Q: What does DFT (LDA) give for molybdenum chromium germanide (MoCr2Ge) (space group Ama2, No. 40) (-3% biaxial strain in the (010) plane, other dimensions held)?
A: The D(E) averaged from about 0.2 eV below to about 0.2 eV above E_F is 0.654 states/eV per atom.

Task: estimate the DFT-r2SCAN result for ZrSi3C2Ge2 (space group P-4m2, No. 115).
Answer: D(E) averaged from about 0.2 eV below to about 0.2 eV above E_F 0.266 states/eV per atom

Task: estimate the PBEsol+SOC result for intermetallic PuIn2 (space group Fd-3m, No. 227).
Answer: D(E) averaged from about 0.2 eV below to about 0.2 eV above E_F 2.421 states/eV per atom, largest local magnetic moment (spin contribution) 5.084 μ_B and largest single-atom μ_orb (magnitude) 2.515 μ_B

Q: What does DFT (LDA) give for intermetallic CoSnAl2 (space group Cmcm, No. 63)?
A: The D(E) averaged from about 0.2 eV below to about 0.2 eV above E_F is 0.448 states/eV per atom.

Q: What does MS-B86bl give for ZrSi2 (space group P6222)?
A: The D(E) averaged from about 0.2 eV below to about 0.2 eV above E_F is 0.412 states/eV per atom.

Task: estimate the DFT-PBEsol result for CaAg6Pb2 (space group P4/mmm) (remark: doubtful: the k-mesh, or the interpolation on it, may be too coarse).
Answer: D(E) averaged from about 0.2 eV below to about 0.2 eV above E_F 0.358 states/eV per atom

Q: What does DFT-r2SCAN give for LaZnSrBaTe4 (space group P2/m, No. 10)?
A: The D(E) averaged from about 0.2 eV below to about 0.2 eV above E_F is 0.546 states/eV per atom, the shear modulus (VRH average) is 15.80 GPa, the isotropic Young's modulus in the Voigt–Reuss–Hill (VRH) scheme is 40.71 GPa, the polycrystalline Poisson's ratio ν (Hill average) is 0.288, the longitudinal wave velocity of the polycrystalline aggregate is 3.115 km s⁻¹ and the polycrystalline shear wave velocity is 1.699 km s⁻¹.

Task: estimate the AM05 result for AlB2-type NbB2 (+4.5% shear strain between [11-20] and [0001]).
Answer: D(E) averaged from about 0.2 eV below to about 0.2 eV above E_F 0.348 states/eV per atom and average v_F 8.000 10⁵ m/s

Q: What does BEEF-vdW give for intermetallic CaCo5 (space group P6/mmm, No. 191)?
A: The D(E) averaged from about 0.2 eV below to about 0.2 eV above E_F is 1.569 states/eV per atom, the spin polarization P close to the Fermi level is -83.34 % and the largest local magnetic moment (spin contribution) is 1.704 μ_B.

Task: estimate the DFT-HSE06 result for intermetallic AlYAu2 (space group Fm-3m, No. 225).
Answer: D(E) averaged from about 0.2 eV below to about 0.2 eV above E_F 0.339 states/eV per atom and average v_F 9.719 10⁵ m/s

Task: estimate the WC result for ordered Ta0.75Nb0.25 (space group Cmcm, No. 63).
Answer: D(E) averaged from about 0.2 eV below to about 0.2 eV above E_F 1.356 states/eV per atom

Q: What does DFT (LDA) give for ordered Zr0.5Ti0.5FeIrIn (space group P-4m2, No. 115)?
A: The D(E) averaged from about 0.2 eV below to about 0.2 eV above E_F is 0.309 states/eV per atom.

Task: estimate the DFT-HSE06 result for iron indium antimonide (Fe6InSb) (space group P4/mmm, No. 123) (+3.6% biaxial strain in the (001) plane).
Answer: D(E) averaged from about 0.2 eV below to about 0.2 eV above E_F 0.471 states/eV per atom, spin polarization P close to the Fermi level -55.03 % and largest local magnetic moment (spin contribution) 3.192 μ_B

Task: estimate the DFT-PBEsol result for intermetallic Sc5RuPd4 (space group P4/mmm, No. 123).
Answer: D(E) averaged from about 0.2 eV below to about 0.2 eV above E_F 0.521 states/eV per atom, shear modulus (VRH average) 50.23 GPa, isotropic Young's modulus in the Voigt–Reuss–Hill (VRH) scheme 133.6 GPa, elastic modulus C11 200.6 GPa, elastic modulus C12 94.07 GPa and elastic modulus C13 99.55 GPa

Q: What does WC give for SbGa3N2P2 (space group P3m1, No. 156) (on the lattice of SbAl3N2P2)?
A: The D(E) averaged from about 0.2 eV below to about 0.2 eV above E_F is 0.187 states/eV per atom.

Task: estimate the MS-PBEl result for NbPt5Zn2 (space group I4/mmm) (-3% biaxial strain in the (001) plane).
Answer: D(E) averaged from about 0.2 eV below to about 0.2 eV above E_F 0.359 states/eV per atom

Q: What does PBEsol+SOC give for ZnRhTe (space group F-43m)?
A: The D(E) averaged from about 0.2 eV below to about 0.2 eV above E_F is 0.461 states/eV per atom.

Q: What does DFT-r2SCAN give for intermetallic Ni4Zn5 (space group I4/mmm, No. 139)?
A: The D(E) averaged from about 0.2 eV below to about 0.2 eV above E_F is 0.459 states/eV per atom.

Q: What does DFT-r2SCAN give for yttrium iron nitride (YFe2N6) (space group P6/mmm, No. 191) (remark: doubtful)?
A: The D(E) averaged from about 0.2 eV below to about 0.2 eV above E_F is 0.271 states/eV per atom.

Q: What does MGGAC give for calcium iron lead carbide (Ca2Fe2Pb2C) (space group C2/m, No. 12) (-4.5% biaxial strain in the (001) plane)?
A: The D(E) averaged from about 0.2 eV below to about 0.2 eV above E_F is 0.578 states/eV per atom.

Q: What does DFT (LDA) give for intermetallic Ag8Ni (space group I4/mmm, No. 139) (+3% biaxial strain in the (001) plane, other dimensions held) (remark: doubtful)?
A: The D(E) averaged from about 0.2 eV below to about 0.2 eV above E_F is 0.358 states/eV per atom.

Q: What does r2SCAN+D3(BJ) give for intermetallic Pd3Cu7 (space group C2/m, No. 12)?
A: The D(E) averaged from about 0.2 eV below to about 0.2 eV above E_F is 0.297 states/eV per atom.

Q: What does r2SCAN+D3(BJ) give for tungsten hafnium sulfide (WHfS4) (space group P-6m2, No. 187) (on the lattice of WMoS4)?
A: The D(E) averaged from about 0.2 eV below to about 0.2 eV above E_F is 0.141 states/eV per atom.

Q: What does r2SCAN+SOC give for intermetallic MoAg (space group R-3m, No. 166)?
A: The D(E) averaged from about 0.2 eV below to about 0.2 eV above E_F is 0.744 states/eV per atom.

Task: estimate the DFT (LDA) result for ordered CoMoSi1.5Ge0.5 (space group P4mm, No. 99).
Answer: D(E) averaged from about 0.2 eV below to about 0.2 eV above E_F 0.765 states/eV per atom

Q: What does TASK give for Hf2VAl (space group P4/mmm) (on the lattice of Hf2VIn) (remark: doubtful: the cells may be in different spin or electronic states, so their differences needn't come from the stated change)?
A: The D(E) averaged from about 0.2 eV below to about 0.2 eV above E_F is 0.344 states/eV per atom and the average v_F is 4.164 10⁵ m/s.

Q: What does DFT-PBEsol give for lanthanum zinc germanide (LaZnGe2) (space group P21/m, No. 11)?
A: The D(E) averaged from about 0.2 eV below to about 0.2 eV above E_F is 0.351 states/eV per atom.

Q: What does DFT (LDA) give for RuCu3Ga5 (space group I-4m2)?
A: The D(E) averaged from about 0.2 eV below to about 0.2 eV above E_F is 0.428 states/eV per atom.

Q: What does PBEsol+SOC give for intermetallic TaNi7 (space group I4/mmm, No. 139) (on the lattice of TaPd7)?
A: The D(E) averaged from about 0.2 eV below to about 0.2 eV above E_F is 1.462 states/eV per atom, the largest local magnetic moment (spin contribution) is 0.516 μ_B and the largest single-atom μ_orb (magnitude) is 0.076 μ_B.

Task: estimate the rSCAN result for intermetallic Zr2AuGa3 (space group R-3m, No. 166) (+2.4% biaxial strain in the (11-20) plane).
Answer: D(E) averaged from about 0.2 eV below to about 0.2 eV above E_F 0.515 states/eV per atom

Q: What does PBEsol+SOC give for cobalt nitride (Co4N) (space group Pm-3m, No. 221) (+2.25% biaxial strain in the (001) plane, other dimensions held)?
A: The D(E) averaged from about 0.2 eV below to about 0.2 eV above E_F is 1.385 states/eV per atom, the largest local magnetic moment (spin contribution) is 1.927 μ_B and the largest single-atom μ_orb (magnitude) is 0.155 μ_B.
When Co4N (Pm-3m) is measured, the ordered moment is 1.75 μB (film, for Co, 17 K, polarised neutron reflectivity at 0.5 T).

Q: What does DFT-HSE06 give for barium tantalum arsenide (BaTaAs2) (space group P63/mmc, No. 194)?
A: The D(E) averaged from about 0.2 eV below to about 0.2 eV above E_F is 0.440 states/eV per atom.